SrBiO2F, nanosheet by LAK => calculated bandgap energy 1.91 eV
WMo2N3 in P-3m1 by MACE-MPA-0 (machine-learned potential) => lowest optical-branch frequency at the BZ center (negative for an imaginary mode) 68.12 1/cm
Mg4HfSiO8 in C2/m by MACE-MPA-0 (machine-learned potential) => enthalpy of formation -2.95 eV atom⁻¹
Ga5AlP6 in P3m1 by HSE06@PBE => calculated smallest direct gap 2.148 eV
PtSi in F-43m by r2SCAN => cell volume per atom 19.6 Å3/atom [measured: PtSi (Pnma): volume 14.95 Å³/atom (diffraction)]
Li2TaNbO6 in Amm2, +4.5% biaxial strain parallel to (100) by PET-OMAD-S (machine-learned potential) => cell volume per atom 14.8 Å3/atom
RuWO5 in I4mm by r2SCAN => D(E) averaged from about 0.4 eV below to about 0.4 eV above EF 0.390 states/eV per atom, spin polarization around the Fermi energy -31.41 %, highest spin moment of any atom 0.740 μB
Y3LuO6 in R3, +3.6% biaxial strain parallel to (0001) by LDA => calculated smallest direct gap 3.612 eV
Pb2BiVO6 in P4/mmm by PBEsol (remark: not the ground state) => cell volume per atom 14.0 Å3/atom [measured: Pb2BiVO6 (Pc): volume 16.36 Å³/atom (diffraction)]
Ta2Mo2S7Se in P3m1, -0.75% biaxial strain parallel to (0001) by LDA => calculated bandgap energy 0.00 eV
PtAgCu2 in R-3m, under uniaxial strain of +0.8% in the [0001] direction by EAM (force field) => cell volume per atom 13.9 Å3/atom
V3Ti2Ge3 in P63/mcm by PBE => total magnetic moment per atom 0.33 μ_B/atom
ordered W0.75Mo0.25O3 in P4/mmm, -1% biaxial strain parallel to (110) by HSE06@PBE => calculated smallest direct gap 1.858 eV
FePt2Ni in Cmmm, +1% biaxial strain in the (001) plane by CHGNet 0.3.0 (machine-learned potential) => E(ε) − E(0) 0.687 meV/atom, ⟨σ∥⟩ (tension positive) 0.858 GPa
smithsonite (zinc carbonate) in R-3c, under an applied pressure of 5 GPa by optB88-vdW => electron band mass 0.71 m0
β-Sb2Te3 in C2/m, at 1 GPa by LDA => cell volume per atom 30.2 Å3/atom [measured: Sb2Te3 (R-3m) at ambient pressure: volume 31.97 Å³/atom (302 K, diffraction)]
thallium lead iodide in Pm-3m, under an applied pressure of 2 GPa by HSE06 => calculated smallest direct gap 1.627 eV [measured: TlPbI3 (Cmcm) at ambient pressure: band gap 2.3 eV]
InSbTe3, nanosheet, uniaxial strain εxx = +2%, x ∥ shortest lattice vector by r2SCAN => calculated smallest direct gap 1.191 eV
ScTi4TaGa8 in C2/m, under uniaxial strain of -1% in the [001] direction by PBE => cell volume per atom 16.5 Å3/atom
wurtzite GaSb in P63mc by PBE (remark: doubtful) => Voigt–Reuss–Hill shear modulus 26.88 GPa, isotropic Young's modulus in the Voigt–Reuss–Hill (VRH) scheme 67.29 GPa, elastic stiffness coefficient c11 82.94 GPa, elastic stiffness coefficient c12 32.95 GPa, elastic stiffness coefficient c13 18.22 GPa, elastic stiffness coefficient c33 101.8 GPa [measured: GaSb (F-43m): shear modulus 34 GPa (polycrystal, 298 K), Young's modulus 85 GPa (polycrystal, 298 K)]
Li4Mn3O6F in C2/m by PBE+U => highest spin moment of any atom 3.890 μB
GeSb2Se4 in R-3m by r2SCAN => D(E) averaged from about 0.2 eV below to about 0.2 eV above EF 0.221 states/eV per atom
Co3Pt2Ni3 in Pm, under uniaxial strain of +4.5% in the [010] direction by SevenNet-0 (machine-learned potential) => E(ε) − E(0) 13.33 meV/atom, applied uniaxial stress (σ > 0 for tension) 6.712 GPa
SiGe in Imm2, -2.25% biaxial strain in the (100) plane by HSE06@PBE => calculated bandgap energy 0.69 eV [measured: Si0.5Ge0.5 (alloy, amorphous): optical gap 1.45 eV (film, hydrogenated a-Si,Ge:H, about 50 at.% Ge, glow discharge, Tauc plot)]